DFT results

[r2SCAN] Sc2SeSF2 [P21/m], 2 + 2 superlattice: heat of formation = -2.9 eV/atom
[optPBE-vdW] W3Pb [Pm-3n]: heat of formation = 0.9 eV/atom
[HSE06] FrZnAs [P-6m2]: heat of formation = -0.5 eV/atom
[r2SCAN-L] YCoFeSiGe [P-4m2], 1 + 1 superlattice (remark: doubtful: it includes the strain energy of another functional's geometry): heat of formation = -0.6 eV/atom
[HSE06] ScCoB2 [Amm2] (remark: doubtful: it relaxed to a cell whose proportions differ from the given one's by over 8%): heat of formation = -0.2 eV/atom
[PBEsol] MnVFeSi [Pmm2], 2 + 2 superlattice (remark: doubtful): heat of formation = -0.3 eV/atom
[r2SCAN] RbCuC2 [P4/mmm]: heat of formation = 0.2 eV/atom
[PET-OMAD-S (machine-learned potential)] IrSi2 [C2/m]: heat of formation = -0.6 eV/atom
[LDA] Zr8Cu2AsP [P422], 1 + 1 superlattice (remark: doubtful: it includes the strain energy of another functional's geometry): heat of formation = -0.6 eV/atom
[LDA] TiFe2Al [P4/mmm] (remark: doubtful: it includes the strain energy of another functional's geometry): heat of formation = -0.4 eV/atom
[r2SCAN] Zr4CN2 [I-4m2] (remark: doubtful): heat of formation = -1.5 eV/atom
[PBEsol] LaNiGe2 [Cmcm]: heat of formation = -0.8 eV/atom
[r2SCAN] PdPtIn3Ga [Pma2], 2 + 2 superlattice: heat of formation = -0.5 eV/atom
[RPA@r2SCAN] PdGa [Pm-3m]: heat of formation = -0.6 eV/atom [observed: PdGa (P213): formation enthalpy = -143.2 kJ/mol (powder, direct synthesis calorimetry)]
[r2SCAN] Hf2AuIn [I4/mmm]: heat of formation = -0.3 eV/atom
[PBEsol] Mn2CoIrPt4 [P4/mmm], 2 + 2 superlattice (remark: not the ground state): heat of formation = -0.2 eV/atom
[BLYP] MoWAl10 [P321], 2 + 2 superlattice: heat of formation = -0.2 eV/atom
[MACE-MPA-0 (machine-learned potential)] Rh8CuNi [P4/nmm], 2 + 2 superlattice: heat of formation = 0.0 eV/atom
[SOGGA] AgAuIn4 [P-3m1], 2 + 2 superlattice (remark: doubtful: it includes the strain energy of another functional's geometry): heat of formation = 0.0 eV/atom
[HSE06] Ag2AlGaS4 [I-4], 1 + 1 superlattice: heat of formation = -0.8 eV/atom
[PBEsol] NbIr3 [Pm-3m]: heat of formation = -0.6 eV/atom
[MACE-MPA-0 (machine-learned potential)] Ti2Ru3BiSb [R3m], 2 + 2 superlattice: heat of formation = -0.4 eV/atom
[PET-OMat-S (machine-learned potential)] V10PtRh [Pmma], 2 + 2 superlattice: heat of formation = -0.3 eV/atom
[PBEsol] BaCaCu2AsSb [Pmm2], 2 + 2 superlattice: heat of formation = -0.7 eV/atom